Calculated properties

r2SCAN run on IrSb3 [Im-3] finished: heat of formation = -0.40 eV per atom [measured: formation enthalpy -182 kJ/mol (powder, high-temperature direct synthesis calorimetry)]
MS2 run on cubic perovskite CsCaCl3 finished: a-axis lattice constant = 5.413 angstrom [measured: a = 5.399 Å (cubic perovskite, 260 K, neutron powder diffraction)]
revTPSS run on TlAgTe2 [I-4m2] finished: cell volume per atom = 28.1 Å³ per atom [measured: volume 29.23 Å³/atom (diffraction)]
PBE run on NaInTe2 [I4/mcm] finished: a-axis lattice constant = 8.418 angstrom, c = 7.273 angstrom [measured: a = 8.33, c = 7.27 Å]
PBEsol run on NdScO3 [Pnma] finished: incompressibility = 173 GPa
HSE06 run on monoclinic CuF2 [P21/c] finished: μ_spin(Cu) = 0.82 μB [measured: ordered moment 0.75 μB (for Cu, at 1.9 K, by neutron diffraction, on a powder)]
SCAN run on tellurantimony (Sb2Te3) finished: cell volume per atom = 33.9 Å³ per atom [measured: volume 31.97 Å³/atom (302 K, diffraction)]
BLYP run on Na2Ti3O7 [P2_1/m] finished: heat of formation = -2.91 eV per atom [measured: formation enthalpy -3481.9 kJ/mol (monoclinic, 298 K)]
HSE06 run on trirutile CoTa2O6 (remark: in its own antiferromagnetic order) finished: net magnetic moment μ = 0.00 μB per atom
G0W0 from HSE06 run on orthorhombic Sb2Se3, using the r2SCAN-rVV10 relaxed structure finished: calculated VBM–CBM gap = 1.57 eV [measured: band gap 1.2 eV (300 K)]
HSEsol run on EuAuSb [P63/mmc] finished: cell volume per atom = 26.4 Å³ per atom [measured: volume 26.70 Å³/atom (diffraction)]
LDA run on CrB-type NbB finished: cell volume per atom = 11.0 Å³ per atom [measured: volume 11.39 Å³/atom (diffraction)]
r2SCAN+rVV10 run on Yb2Ni12P7 [P-6] finished: net magnetic moment μ = 0.00 μB per atom
rVV10 run on AuIn2 [Fm-3m] finished: a-axis lattice constant = 6.768 angstrom [measured: a = 6.51 Å (CaF2 type)]
r2SCAN+rVV10 run on orthorhombic Sb2S3 finished: total (electronic + ionic) dielectric constant = 67.8 [measured: static permittivity 15 (stibnite, in the basal plane, 298 K, at 1 kHz)]
AM05 run on EuTiO3 [Pm-3m] (remark: in its own antiferromagnetic order) finished: net magnetic moment μ = 0.00 μB per atom [measured: EuTiO3 (perovskite, slightly tetragonal at low temperature, I4/mcm): saturation moment per atom 1.346 μB (powder, SQUID magnetometry)]
r2SCAN0 run on orthorhombic GdAlO3 finished: a-axis lattice constant = 5.276 angstrom, b lattice parameter = 7.403 angstrom, c = 5.225 angstrom [measured: a = 5.29, b = 7.44, c = 5.25 Å (powder XRD, on the paper's own axes)]
B3LYP run on BaSm2ZnO5 [Pnma] finished: high-frequency dielectric constant = 4.02
SCAN run on Ti3AlC2 [P6_3/mmc] finished: a-axis lattice constant = 3.064 angstrom, c = 18.590 angstrom [measured: a = 3.079, c = 18.589 Å (polycrystal, Rietveld refinement)]
PBE+D3 run on calcite-type FeCO3 (remark: D3 may have made this false) finished: cell volume per atom = 9.7 Å³ per atom [measured: volume 9.77 Å³/atom (diffraction)]
PBE run on Eu3Fe5O12 [Ia-3d] finished: orientation-averaged shear modulus G = 54.6 GPa, Young's modulus of a randomly oriented polycrystal = 143 GPa, Poisson's ratio (polycrystalline average) = 0.312, elastic constant C11 = 198 GPa, elastic constant C12 = 91.6 GPa, elastic constant C13 = 91.6 GPa [measured: shear modulus 74.5 GPa (garnet, 298 K, Hill average of single-crystal stiffnesses), Young's modulus 192.6 GPa (garnet, 298 K, Hill average of single-crystal stiffnesses), Poisson's ratio 0.293 (garnet, 298 K, Hill average of single-crystal stiffnesses), C11 251 GPa (garnet), C12 107 GPa (ultrasonic velocities)]
vdW-DF3-opt2 run on L12 Pd3Sn [Pm-3m] finished: a-axis lattice constant = 4.005 angstrom [measured: a = 3.97 Å (cubic (fcc))]
RPBE run on schreibersite (Fe3P) finished: μ_spin(Fe) = 2.35 μB [measured: ordered moment 1.83 μB (for Fe, neutron diffraction)]
HSE06+D3 run on OsO4 [C2/c] finished: calculated VBM–CBM gap = 4.91 eV
r2SCAN0 run on BaMgF4 [Cmc2_1] finished: calculated VBM–CBM gap = 10.67 eV [measured: optical gap 9.5 eV (absorption onset from transmission and excitation spectra)]
r2SCAN run on Ni3Ti-type TiPd3 finished: a-axis lattice constant = 5.508 angstrom, c = 8.996 angstrom [measured: a = 5.48 Å (hexagonal)]
AM05 run on BiMn2O5 [Pbam] finished: calculated minimum direct band gap = 0.71 eV [measured: band gap 1.2 eV (approximate value)]
r2SCANh run on UO [Fm-3m] finished: heat of formation = -2.69 eV per atom
rev-vdW-DF2 run on cerussite (PbCO3) [Pnma] finished: cell volume per atom = 13.6 Å³ per atom [measured: volume 13.50 Å³/atom (diffraction)]
revPBE run on hexagonal perovskite Ba5Ta4O15 finished: cell volume per atom = 15.1 Å³ per atom [measured: volume 14.29 Å³/atom (298 K, diffraction)]
rVV10 run on CaCu5-type LaNi5 finished: a-axis lattice constant = 5.036 angstrom, c = 4.007 angstrom [measured: a = 5.013, c = 3.987 Å (diffraction)]
HSEsol run on LiMgVO4 [Cmcm] (remark: of the electrons alone, at long wavelengths) finished: refractive index = 1.82, double refraction = 0.0264